Calculated properties

With PBE0, we obtain for CuBiO2 [P3m1] (external pressure of 8 GPa) a computed band gap of 2.68 eV.
With LAK, we obtain for an isolated sheet of ordered W0.5Mo0.5S2 (+2% uniaxial strain along the shortest lattice vector, other dimensions fixed) a computed smallest direct gap of 1.883 eV.
With LDA, we obtain for ordered Hg0.5Zn0.5S [P3m1] a lowest optical phonon at the zone centre (negative if imaginary) of 36.28 cm⁻¹.
With r2SCAN, we obtain for SnSi4Ge5 [I-4] (+1.6% uniaxial strain along [001], other dimensions held) a mean electron effective mass of 0.27 m_e.
Calculations on RbCdSb [P4/nmm] (+2.4% (001) biaxial strain, out-of-plane dimension fixed) with LDA (remark: without LO-TO splitting) yield a highest zone-center phonon frequency of 144 cm-1.
With PET-OMAD-S (machine-learned potential), we obtain for cubic aluminium antimonide ((111) in-plane biaxial strain of +1.2%) a volume of 29.7 Å³/atom. When unstrained AlSb (F-43m) is measured, the volume is 28.86 Å³/atom (diffraction).
Calculations on BaAl2SnO6 [P4/mmm] with MACE-MPA-0 (machine-learned potential) yield an elastic constant C44 of 28.54 GPa and a Poisson's ratio (Hill average) of 0.395.
Calculations on ordered YSc0.5In0.5N2 [I4/mmm] with PBE yield a volume of 13.6 Å³/atom.
With PBE+U, we obtain for LiMnF3 [P6_322] (remark: not the ground state) a net magnetic moment of 1.00 μB/atom.
With HSE06@PBE, we obtain for Ca3SiSe [Imma] a computed band gap of 1.03 eV.
Calculations on TlGaAlSb3 [P3m1] with PET-MAD-S 1.6 (machine-learned potential) yield a shear modulus (Hill average) of 21.82 GPa, a Young's modulus (Hill average) of 56.44 GPa, an elastic constant C11 of 77.33 GPa, an elastic constant C12 of 29.88 GPa, an elastic constant C13 of 26.29 GPa and an elastic constant C33 of 90.47 GPa.
Calculations on ordered LiTa0.5Nb0.5O3 [R3] (external pressure of 3 GPa) with HSE06@PBE yield a computed smallest direct gap of 5.578 eV.
With PET-MAD-S 1.6 (machine-learned potential), we obtain for InAl2Sb3 [P3m1] an elastic constant C44 of 20.52 GPa, a Poisson's ratio (Hill average) of 0.288, a Vickers hardness (empirical estimate) of 3.576 GPa, a longitudinal speed of sound in a polycrystal of 4.102 km/s, a transverse speed of sound in a polycrystal of 2.237 km/s and an elastic Debye temperature of 235.9 K.
With PET-MAD-S 1.6+D3(BJ) (machine-learned potential), we obtain for Si6GeC5 [P31m] a volume of 11.6 Å³/atom.
With SevenNet-l3i5 (machine-learned potential), we obtain for ordered Ta0.75Nb0.25Ru [I4/mmm] a volume of 16.1 Å³/atom.
With PBE, we obtain for AgTe [Fm-3m] a density of 7.806 g/cm³, a mean distance to the nearest neighbour of 2.926 Å, a lattice constant a of 5.852 Å and a shortest distance from Ag to another atom of 2.926 Å. As measured, AgTe (empressite, Pnma) has a density of 7.51 g/cm³ (natural massive mineral).
With SevenNet-l3i5 (machine-learned potential), we obtain for Sc2ZnAl [P4/mmm] a volume of 18.9 Å³/atom.
With PBE, we obtain for CuAl [P-6m2] (remark: without LO-TO splitting) a highest zone-center phonon frequency of 301 cm-1.
With PBE, we obtain for Mg3In3Si2 [Pm] (-1.2% biaxial strain in the (001) plane) a volume of 22.7 Å³/atom.
With EAM (force field), we obtain for PtPdNi2 [C2/m] (+1% uniaxial strain along [100]) an energy relative to the unstrained cell of 0.823 meV/atom and a uniaxial stress, positive in tension of 2.013 GPa.
Calculations on Cd7S5Se2 [I-4m2] with Stillinger-Weber (force field) yield a volume of 25.6 Å³/atom.
Calculations on LuCrO3 (lutetium chromite) [R-3] (at the lattice parameters of LaCrO3) with PBE yield a largest spin moment on one atom of 2.714 μB. In the lab, unstrained LuCrO3 (orthorhombic perovskite, Pnma) shows an ordered moment of 2.5 μB (for Cr, neutron diffraction).
With PBEsol, we obtain for Pb2ZrGeO6 [Amm2] ((100) in-plane biaxial strain of -1.2%) a lattice constant a of 7.677 Å, a lattice constant b of 5.790 Å, a lattice constant c of 5.976 Å, a density of 8.430 g/cm³, a mean distance to the nearest neighbour of 1.992 Å and a shortest distance from Pb to its first shell of neighbours of 2.433 Å.
With rev-vdW-DF2, we obtain for ordered Sn0.25Ge0.75S [Pm] (at the lattice parameters of SnGe3Se4) (remark: doubtful) a hole mass (harmonic mean over directions) of 0.752 m_e.